DFT results

NaBiTi2O6 (R3), +1.6% uniaxial strain along [0001]
functional: WC
calculated bandgap: 2.8 eV
experiment: unstrained Na0.5Bi0.5TiO3 (alloy, R3c): optical gap 3.03 eV (ceramic, direct-gap Tauc plot, UV-visible Tauc plot)

InGaAsSb (P3m1)
functional: DFT (PBEsol)
calculated bandgap: 0.0 eV

cubic SrTiO3 (Pm-3m), +1% uniaxial strain along [111]
functional: DFT (PBEsol)
calculated bandgap: 1.8 eV
experiment: unstrained SrTiO3 (Pm-3m): band gap 3.2 eV (298 K)

rhombohedral Zn6S4TeSe (No. 146)
functional: HSE06@PBE
calculated bandgap: 2.5 eV

ScAsO4 (I-4)
functional: DFT (PBE)
calculated bandgap: 4.8 eV

trigonal Cd5ZnS5Se (No. 156), at 0.5 GPa
functional: HSE06@PBE
calculated bandgap: 1.6 eV

monoclinic SbAlP2 (No. 8)
functional: DFT (PBEsol)
calculated bandgap: 0.0 eV

beta-LiAl (Fd-3m)
functional: SCAN
calculated bandgap: 0.0 eV
experiment: band gap 0 eV (NaTl type, metallic, no gap)

tetragonal Hg3ZnTe4 (No. 115), +2.4% biaxial strain in the (001) plane
functional: DFT (LDA)
calculated bandgap: 0.0 eV

Sc4AlInN6 (C2/m)
functional: HSE06+D3(BJ)
calculated bandgap: 2.0 eV

B31 nickel monosilicide, -1% uniaxial strain along [001]
functional: DFT (PBE)
calculated bandgap: 0.0 eV
experiment: unstrained NiSi (Pnma): band gap 0 eV (metallic, no gap)

monoclinic Mg6CdZnO8 (No. 10), +1% biaxial strain in the (010) plane
functional: AM05
calculated bandgap: 2.7 eV

trigonal TaVS2Se2 (No. 156), on the lattice of TaReS2Se2
functional: DFT (LDA)
calculated bandgap: 0.0 eV

monoclinic Ge8SSe7 (No. 8)
functional: HSE06@PBE
calculated bandgap: 1.3 eV

w-aluminum nitride, +1.12% shear strain between [1-100] and [0001]
functional: GW (G0W0@PBE)
calculated bandgap: 5.6 eV
experiment: unstrained AlN (P63mc): band gap 5.9 eV

monoclinic TaTiRe2 (No. 10), -1% biaxial strain in the (001) plane
functional: DFT (PBE)
calculated bandgap: 0.0 eV

orthorhombic InAlAsSb (No. 25), +3.6% uniaxial strain along [001]
functional: hybrid DFT (HSE06)
calculated bandgap: 0.6 eV

monoclinic Ti8Si5Ge3 (No. 12), -3% biaxial strain in the (100) plane
functional: DFT (PBE)
calculated bandgap: 0.0 eV

defect chalcopyrite cadmium indium selenide
functional: PBE0@PBE
calculated bandgap: 2.3 eV
experiment: band gap 1.3 eV (β, indirect, absorption edge)

monoclinic Sn3SiO8 (No. 12), +1% biaxial strain in the (001) plane, other dimensions held
functional: DFT (PBE)
calculated bandgap: 1.0 eV

Li2FeP2Se6 (P312)
functional: DFT (PBEsol)
calculated bandgap: 0.0 eV

trigonal Al3P2As (No. 156), -2.4% biaxial strain in the (0001) plane
functional: DFT (PBEsol)
calculated bandgap: 0.9 eV

trigonal MgZnO2 (No. 156), +1.5% biaxial strain in the (0001) plane, other dimensions held
functional: HSE06@PBE
calculated bandgap: 3.6 eV
experiment: MgZnO2 (alloy, P63mc): band gap 4.5 eV (film)

monoclinic Al4GaP4Sb (No. 8), -1.5% biaxial strain in the (001) plane
functional: HSE06@PBE
calculated bandgap: 1.2 eV

WMoS4, 2D sheet, +3% uniaxial strain in its plane, at right angles to a shortest lattice vector, other dimensions held
functional: hybrid DFT (HSE06)
calculated bandgap: 2.1 eV

YLuAl2O6 (P-3m1), +2% biaxial strain in the (10-10) plane, other dimensions held
functional: PBE0@PBE
calculated bandgap: 5.9 eV

wurtzite beryllia, +2.4% biaxial strain in the (10-10) plane
functional: hybrid DFT (HSE06)
calculated bandgap: 9.0 eV
experiment: unstrained BeO (P63mc): band gap 10.6 eV

TaSSe (C2)
functional: PBE+D3(BJ)
calculated bandgap: 0.0 eV
experiment: TaSSe (1T, P-3m1): band gap 0 eV (a metal, no gap)

diamond cubic Si (Fd-3m)
functional: DFT (PBEsol)
calculated bandgap: 0.5 eV
experiment: band gap 1.12 eV (adamantine, 300 K)

cubic BZO (No. 221), -1.6% uniaxial strain along [110]
functional: DFT (r2SCAN)
calculated bandgap: 3.6 eV
experiment: unstrained BaZrO3 (cubic perovskite, Pm-3m): band gap 5.3 eV

orthorhombic BN (boron nitride) (No. 42), at 1 GPa
functional: rev-vdW-DF2
calculated bandgap: 3.2 eV
experiment: BN (hexagonal, P63/mmc) at ambient pressure: band gap 5.97 eV (single crystal)

GaSe (gallium(II) selenide), 2D sheet
functional: HSE06@PBE
calculated bandgap: 2.6 eV